Simulation summary

| compound | space group | system | method | remark | work function [eV] | measured |
|---|---|---|---|---|---|---|
| Ca2MgAg3 | P-3m1 | (10-10) surface, 13.0 Å film | r2SCAN | - | 3.27 | - |
| C<sub>2</sub>Hf<sub>2</sub>N<sub>3</sub>Zr<sub>3</sub> | I4/mmm, no. 139 | (110) facet, 9.2 Å thin film | PBEsol | - | 2.74 | - |
| Al<sub>2</sub>Ge<sub>2</sub>Sr<sub>3</sub> | Immm, no. 71 | (010) facet, 7.2 Å thin film | r2SCAN+rVV10 | - | 3.43 | - |
| Mg2Zn2Al | P4/mbm | (100) surface, 6.6 Å film | r2SCAN | - | 3.73 | - |
| FeGeRh<sub>2</sub> | - | slab model of the (100) surface, thickness t ≈ 8 Å (ordered-cell indices), Ru substitution at the outermost Fe sites | r2SCAN | doubtful | 4.64 | - |
| Al<sub>3</sub>Ca<sub>3</sub>IrSi<sub>2</sub> | - | slab model of the (10-10) surface, ~12 Å thick, indexed on the ordered crystal's axes | v2-sregTM | - | 3.00 | - |
| AuSr<sub>2</sub> | Pnnm, no. 58 | (001) facet, 9.0 Å thin film | r2SCAN+SOC | - | 2.65 | - |
| AgCa<sub>2</sub>Pd<sub>2</sub> | Immm, no. 71 | (100) facet, 8.9 Å thin film | LDA | - | 3.60 | - |
| AlHf<sub>4</sub>N<sub>2</sub>Zn | P-6m2, no. 187 | (11-20) facet, 6.4 Å thin film | AM05 | - | 2.64 | - |
| MnNi<sub>2</sub> | I4<sub>1</sub>/amd, no. 141 | (001) facet, 5.4 Å thin film | PBEsol+SOC | - | 4.83 | - |
| Cu<sub>4</sub>PdZn<sub>5</sub> | - | slab model of the (110) surface, ~8 Å thick, outermost Zn replaced by Cd | SG4 | - | 4.26 | - |
| Ag<sub>3</sub>Al<sub>2</sub>Au<sub>8</sub> | Cmmm, no. 65 | (010) facet, 7.5 Å thin film | PBEsol | doubtful: the k-mesh, or the interpolation on it, may be too coarse | 4.22 | - |
| IrSi (iridium monosilicide) | P2<sub>1</sub>/c, no. 14 | (100) facet, 16.8 Å thin film | r2SCAN | - | 5.06 | IrSi (Pnma): work function 5.08 eV (photoemission in UHV) |
| YScPd2Ga2 | P-3m1 | (11-20) surface, 8.8 Å film | HSE06 | - | 4.11 | - |
| Heusler NbNi2Ga | Fm-3m | (110) surface, 6.3 Å film | LDA | - | 4.62 | - |
| RuNiSi | - | (001) film, about 10 Å thick (on the ordered crystal's own axes), with Co for the outermost Ni | r2SCAN | doubtful | 4.50 | - |